DFT-PBE predicts that CePO4 (space group P2_1/c, no. 14) has a mean atomic volume of 13 Å³/atom. In the lab, CePO4 (P21/c) shows a volume of 12.45 Å³/atom (diffraction).
r2SCANh predicts that Cu3PS4 (space group Pmn21) has a mean atomic volume of 17 Å³/atom. Experimentally, Cu3PS4 (Pmn21) has a volume of 17.52 Å³/atom (diffraction).
revPBE predicts that Ni3Si (space group Pm-3m) has a mean atomic volume of 11 Å³/atom.
BLYP gives Bi4O3(BO3)2 (space group P2_1/c, no. 14) a mean atomic volume of 15 Å³/atom. When it is measured, the volume is 13.55 Å³/atom (diffraction).
B3LYP predicts that antifluorite Mg2Ge has a mean atomic volume of 22 Å³/atom.
optB86b-vdW predicts that Rb5Li6B11O22 (space group C2) has a mean atomic volume of 12 Å³/atom. Measurements on it find a volume of 12.34 Å³/atom (153 K, diffraction).
DFT-r2SCAN predicts that Na2SO3 (space group P-3, no. 147) has a mean atomic volume of 13 Å³/atom. When it is measured, the volume is 13.10 Å³/atom (diffraction).
rVV10 predicts that cubic BaSnO3 (space group Pm-3m, no. 221) has a mean atomic volume of 15 Å³/atom. Experiment gives it a volume of 13.87 Å³/atom (diffraction).
DFT-r2SCAN predicts that AlB2-type ScB2 (space group P6/mmm, no. 191) has a mean atomic volume of 10 Å³/atom. Experiment gives ScB2 (P6/mmm) a volume of 10.08 Å³/atom (diffraction).
rVV10 gives Lu (space group P6_3/mmc, no. 194) a mean atomic volume of 29 Å³/atom. Experiment gives it a volume of 29.69 Å³/atom (diffraction).
DFT-HSE06 predicts that LuAu2 intermetallic (space group I4/mmm, no. 139) has a mean atomic volume of 20 Å³/atom.
DFT-PBE predicts that OsGe2 (osmium germanide) (space group C2/m, no. 12) has a mean atomic volume of 16 Å³/atom.
PBE+D3 predicts that LaTe3 (lanthanum telluride) (space group Cmcm, no. 63) has a mean atomic volume of 31 Å³/atom.
BLYP predicts that ureyite (NaCrSi2O6) has a mean atomic volume of 11 Å³/atom. As measured, NaCrSi2O6 (C2/c) has a volume of 10.46 Å³/atom (diffraction).
BLYP gives chalcopyrite AgFeSe2 a mean atomic volume of 26 Å³/atom.
HSE06+D3 gives antifluorite Mg2Pb a mean atomic volume of 25 Å³/atom. Experiment gives it a volume of 26.62 Å³/atom (diffraction).